Calculated properties

With rev-vdW-DF2, we obtain for rock-salt PbTe [Fm-3m] a Hill shear modulus of 23.63 GPa, a Young's modulus (Voigt–Reuss–Hill average) of 58.94 GPa, a second-order elastic constant C11 of 107.0 GPa, a second-order elastic constant C12 of 4.75 GPa and a second-order elastic constant C44 of 13.27 GPa. As measured, it has a shear modulus of 23.1 GPa, a Young's modulus of 56.9 GPa, a C11 of 107.95 GPa (single crystal, 303.2 K), a C12 of 7.64 GPa (altaite, 298 K) and a C44 of 13 GPa (altaite, 298 K).
With PBEsol, we obtain for ordered Sc0.5Al0.5N [R3m] (-1.6% uniaxial strain along [1-100]) a Hill shear modulus of 53.11 GPa, a Young's modulus (Voigt–Reuss–Hill average) of 144.3 GPa, a strain energy of 2.008 meV atom⁻¹, a uniaxial stress σ (positive in tension) of -3.122 GPa and a νH of 0.359.
With PBEsol, we obtain for zinc-blende CuBr a Hill shear modulus of 12.52 GPa, a Young's modulus (Voigt–Reuss–Hill average) of 34.91 GPa, a second-order elastic constant C11 of 64.06 GPa, a second-order elastic constant C12 of 50.12 GPa and a second-order elastic constant C44 of 18.53 GPa. In the lab, it shows a C11 of 43.5 GPa, a C12 of 34.9 GPa and a C44 of 14.7 GPa.
Calculations on GaBAs2 [R3m] with PBEsol yield a Hill shear modulus of 64.73 GPa, a Young's modulus (Voigt–Reuss–Hill average) of 157.5 GPa, a second-order elastic constant C11 of 175.3 GPa, a second-order elastic constant C12 of 45.37 GPa and a second-order elastic constant C13 of 42.58 GPa.
Calculations on hexagonal InN with PBEsol yield a Hill shear modulus of 53.99 GPa, a Young's modulus (Voigt–Reuss–Hill average) of 142.9 GPa, a second-order elastic constant C11 of 214.3 GPa, a second-order elastic constant C12 of 106.3 GPa, a second-order elastic constant C13 of 88.15 GPa and a second-order elastic constant C33 of 222.1 GPa. Measurements on it find a C12 of 104 GPa (wurtzite, 300 K). Measurements on InN (P63mc) find a C11 of 225 GPa (film, grazing-incidence inelastic x-ray scattering), a C13 of 108 GPa (film, grazing-incidence inelastic x-ray scattering) and a C33 of 265 GPa (film, grazing-incidence inelastic x-ray scattering).
With PET-OMAD-S (machine-learned potential), we obtain for sphalerite ZnSe (at 2 GPa) a Hill shear modulus of 27.87 GPa, a Young's modulus (Voigt–Reuss–Hill average) of 73.94 GPa, a second-order elastic constant C11 of 93.36 GPa, a second-order elastic constant C12 of 59.85 GPa, a second-order elastic constant C44 of 39.20 GPa and a νH of 0.327. As measured, ZnSe (F-43m) at ambient pressure has a shear modulus of 29.1 GPa, a Young's modulus of 71 GPa (polycrystal) and a C11 of 81 GPa (298 K). As measured, ZnSe (cubic ZnS structure, F-43m) at ambient pressure has a C12 of 48.8 GPa. As measured, ZnSe (cubic, F-43m) at ambient pressure has a C44 of 40.7 GPa (single crystal, 298 K). As measured, ZnSe (zinc blende, F-43m) at ambient pressure has a Poisson's ratio of 0.28.
Calculations on AlSb [F-43m] with PBEsol yield a Hill shear modulus of 28.74 GPa, a Young's modulus (Voigt–Reuss–Hill average) of 73.19 GPa, a second-order elastic constant C11 of 80.40 GPa, a second-order elastic constant C12 of 40.58 GPa and a second-order elastic constant C44 of 36.75 GPa. When it is measured, the shear modulus is 31.9 GPa, the Young's modulus is 79.4 GPa (zincblende, isotropic polycrystal average), the C11 is 89.4 GPa (cubic ZnS structure), the C12 is 43.41 GPa (zinc blende, 300 K) and the C44 is 40.76 GPa (single crystal, 298 K).
Calculations on cubic Mg2Ge with PET-OMAD-S (machine-learned potential) yield a Hill shear modulus of 35.30 GPa, a Young's modulus (Voigt–Reuss–Hill average) of 85.24 GPa, a second-order elastic constant C11 of 95.54 GPa, a second-order elastic constant C12 of 25.04 GPa, a second-order elastic constant C44 of 35.33 GPa and a νH of 0.207. In the lab, it shows a shear modulus of 46.9 GPa (single crystal, isotropic average of measured single-crystal elastic constants), a C11 of 117.9 GPa (sound velocities), a C12 of 23 GPa (single crystal, 298 K, adiabatic) and a C44 of 46.5 GPa (sound velocities).
With PBEsol, we obtain for antifluorite Rb2Se (at 2 GPa) a Hill shear modulus of 6.72 GPa, a Young's modulus (Voigt–Reuss–Hill average) of 18.43 GPa, a second-order elastic constant C11 of 34.45 GPa, a second-order elastic constant C12 of 18.71 GPa and a second-order elastic constant C44 of 6.04 GPa.
With PBEsol, we obtain for InCuTe2 [I-42d] a Hill shear modulus of 20.82 GPa, a Young's modulus (Voigt–Reuss–Hill average) of 54.97 GPa, a second-order elastic constant C11 of 68.38 GPa, a second-order elastic constant C12 of 42.68 GPa, a second-order elastic constant C13 of 42.01 GPa and a second-order elastic constant C33 of 67.61 GPa. When it is measured, the Young's modulus is 64 GPa (chalcopyrite, ultrasound).
With PBEsol, we obtain for rock-salt SrTe [Fm-3m] a Hill shear modulus of 21.80 GPa, a Young's modulus (Voigt–Reuss–Hill average) of 54.34 GPa, a second-order elastic constant C11 of 86.43 GPa, a second-order elastic constant C12 of 10.37 GPa, a second-order elastic constant C44 of 14.75 GPa and a νH of 0.246.
With PBEsol, we obtain for ordered Sr0.25Ca0.75F2 [Pm-3m] a Hill shear modulus of 39.17 GPa, a Young's modulus (Voigt–Reuss–Hill average) of 101.6 GPa, an ω_max(Γ) of the simulation cell of 393.1 1/cm, an alloy formation enthalpy from the Fm-3m parent compounds CaF2 and SrF2 of 11.82 meV atom⁻¹, a νH of 0.297 and a longitudinal sound speed in the polycrystalline material of 6.174 km s⁻¹.
Calculations on ordered Sn0.25Si0.75 [Fmm2] with PBEsol yield a Hill shear modulus of 34.38 GPa, a Young's modulus (Voigt–Reuss–Hill average) of 88.50 GPa, a νH of 0.287, a HV (empirical estimate) of 5.192 GPa, a longitudinal sound speed in the polycrystalline material of 5.785 km s⁻¹ and a transverse sound velocity vt of the polycrystalline aggregate of 3.162 km s⁻¹.
With r2SCAN, we obtain for face-centered cubic Sr a Hill shear modulus of 5.88 GPa, a Young's modulus (Voigt–Reuss–Hill average) of 15.17 GPa, a second-order elastic constant C11 of 15.12 GPa, a second-order elastic constant C12 of 10.50 GPa and a second-order elastic constant C44 of 10.78 GPa. As measured, it has a shear modulus of 6.03 GPa (α (A1), 298 K), a Young's modulus of 16 GPa (fcc), a C11 of 14.7 GPa (single crystal, 298 K), a C12 of 9.9 GPa (single crystal, 298 K) and a C44 of 9.9 GPa (from measured phonon spectra).
With PBEsol, we obtain for ordered K0.5Li0.5F [P4/mmm] a Hill shear modulus of 23.55 GPa, a Young's modulus (Voigt–Reuss–Hill average) of 59.63 GPa, an ω_max(Γ) of the simulation cell of 353.9 1/cm, a νH of 0.266, a longitudinal sound speed in the polycrystalline material of 5.607 km s⁻¹ and a transverse sound velocity vt of the polycrystalline aggregate of 3.165 km s⁻¹.
With PBEsol, we obtain for ZnCu2GeTe4 [I-42m] a Hill shear modulus of 23.74 GPa, a Young's modulus (Voigt–Reuss–Hill average) of 62.35 GPa, a second-order elastic constant C11 of 76.41 GPa, a second-order elastic constant C12 of 44.42 GPa, a second-order elastic constant C13 of 45.91 GPa and a second-order elastic constant C33 of 75.43 GPa.
Calculations on Zn4Te3S [P-43m] with PET-OMAD-S (machine-learned potential) yield a Hill shear modulus of 24.67 GPa, a Young's modulus (Voigt–Reuss–Hill average) of 64.15 GPa, an ω_max(Γ) of the simulation cell of 258.2 1/cm, an alloy formation enthalpy from the F-43m parent compounds ZnTe and ZnS of 40.52 meV atom⁻¹, a νH of 0.300 and a longitudinal sound speed in the polycrystalline material of 3.972 km s⁻¹.
With PBEsol, we obtain for Al2PAs [R3m] a Hill shear modulus of 42.42 GPa, a Young's modulus (Voigt–Reuss–Hill average) of 108.0 GPa, a second-order elastic constant C11 of 144.0 GPa, a second-order elastic constant C12 of 51.17 GPa and a second-order elastic constant C13 of 42.19 GPa.
With PET-OMat-S (machine-learned potential), we obtain for TaRhRu2 [P4/mmm] a Hill shear modulus of 118.2 GPa, a Young's modulus (Voigt–Reuss–Hill average) of 307.2 GPa, a second-order elastic constant C11 of 358.6 GPa, a second-order elastic constant C12 of 205.3 GPa, a second-order elastic constant C13 of 208.9 GPa and a second-order elastic constant C33 of 337.8 GPa.
With PET-OMAD-S (machine-learned potential), we obtain for ordered CsI0.75Br0.25 [Im-3m] a Hill shear modulus of 7.90 GPa, a Young's modulus (Voigt–Reuss–Hill average) of 19.72 GPa, an ω_max(Γ) of the simulation cell of 72.97 1/cm, an alloy formation enthalpy from the Pm-3m parent compounds CsBr and CsI of 10.27 meV atom⁻¹, a νH of 0.248 and a longitudinal sound speed in the polycrystalline material of 2.242 km s⁻¹.
With PET-MAD-S 1.6 (machine-learned potential), we obtain for IrCu3 [Pm-3m] a Hill shear modulus of 75.41 GPa, a Young's modulus (Voigt–Reuss–Hill average) of 199.9 GPa, an ω_max(Γ) of the simulation cell of 244.7 1/cm, a mixing enthalpy (reference states: Ir and Cu, both in space group Fm-3m) of 65.61 meV atom⁻¹, a νH of 0.326 and a longitudinal sound speed in the polycrystalline material of 4.732 km s⁻¹.
Calculations on SrBaNBr [P2/m] with PET-OMAD-S (machine-learned potential) yield a Hill shear modulus of 21.40 GPa, a Young's modulus (Voigt–Reuss–Hill average) of 54.81 GPa, an ω_max(Γ) of the simulation cell of 367.4 1/cm, an alloy formation enthalpy from the R-3m parent compounds Sr2NBr and Ba2NBr of 29.95 meV atom⁻¹, a νH of 0.280 and a longitudinal sound speed in the polycrystalline material of 3.738 km s⁻¹.
With PET-OMAD-S (machine-learned potential), we obtain for BiTlS2 [R-3m] (at 2 GPa) a Hill shear modulus of 23.76 GPa, a Young's modulus (Voigt–Reuss–Hill average) of 61.75 GPa, a second-order elastic constant C11 of 90.01 GPa, a second-order elastic constant C12 of 29.82 GPa, a second-order elastic constant C13 of 40.92 GPa and a second-order elastic constant C33 of 61.97 GPa.
With PET-MAD-S 1.6 (machine-learned potential), we obtain for CuAgIrRh [P3m1] a Hill shear modulus of 80.06 GPa, a Young's modulus (Voigt–Reuss–Hill average) of 208.1 GPa, a second-order elastic constant C11 of 330.1 GPa, a second-order elastic constant C12 of 124.4 GPa, a second-order elastic constant C13 of 94.12 GPa and a second-order elastic constant C33 of 282.0 GPa.